ZrS3 (space group #11), +6.75% [001]/[010] shear strain
functional: HSE06+D3
computed bandgap energy: 1.9 eV
experiment: unstrained ZrS3 (ZrSe3 type, P21/m): optical gap = 2.2 eV (optical absorption)

In7GaN5Sb3 (space group #160)
functional: PET-MAD-S 1.6 (machine-learned potential)
atomic volume: 21 A^3/atom

C16H11ClO (space group #1), (001)-plane biaxial strain: +1%, cell clamped out of plane
functional: rVV10
computed minimum direct band gap: 2.140 eV

RuPt2NiAl4 (space group #65), (010)-plane biaxial strain: +2%
functional: PET-OMat-S (machine-learned potential)
energy relative to the unstrained structure: 3.280 meV atom⁻¹
mean biaxial stress (tension positive): 1.425 GPa

NiCu (space group #156), at 4 gigapascals
functional: MEAM (force field)
atomic volume: 11 A^3/atom

C14H16N2O6 (space group P-1), at 8 GPa
functional: PET-MAD-S 1.6+D3(BJ) (machine-learned potential)
atomic volume: 7 A^3/atom
experiment: C14H16N2O6 (P-1) at ambient pressure: volume = 9.51 Å³/atom (298 K, diffraction)

MgAl2SnO6 (space group #164), at 6 gigapascals
functional: r2SCANh
computed bandgap energy: 1.6 eV

Ga5N3Se3 (space group #25)
functional: r2SCAN meta-GGA
theoretical density: 5.813 g/cm3
average nearest-neighbour interatomic distance: 2.091 angstrom
unit-cell edge length a: 3.448 angstrom
unit-cell parameter b: 10.69 angstrom
cell parameter along the c axis: 4.864 angstrom
mean bond length between the N site and its 4 nearest neighbours: 2.020 angstrom

Y2NiAl4Ge2 (space group #139), (110)-plane biaxial strain: -2.4%
functional: r2SCAN meta-GGA
energy relative to the unstrained structure: 16.46 meV atom⁻¹
mean biaxial stress (tension positive): -6.246 GPa

Mg2Sc6O (space group #225), at 4.5 gigapascals
functional: MS-B86bl
N(E) within ~0.2 eV of E_F: 0.950 states/eV per atom

MgSc2SiN4 (space group #121), same cell size and shape as MgGa2SiN4
functional: DFT (PBEsol)
hole effective mass (harmonic mean over directions): 2.323 mₑ
elastic stiffness coefficient c11: 300.5 GPa
elastic stiffness coefficient c12: 231.3 GPa
elastic stiffness coefficient c13: 248.5 GPa
elastic stiffness coefficient c33: 231.5 GPa

GaAl3P2Sb2 (space group #38)
functional: r2SCAN+SOC
atomic volume: 25 A^3/atom